Simulation summary

compound; space group; theory; remark; result; observed
beta-PbO2; P4_2/mnm; GGA-PBEsol; without LO-TO splitting; top optical phonon 613 cm-1; highest zone-centre phonon 653 cm⁻¹ (Raman)
ordered In0.5Ga0.5N; P-6m2; GGA-PBEsol; -; density of states within about 0.2 eV of the Fermi level 0.025 states/eV per atom; -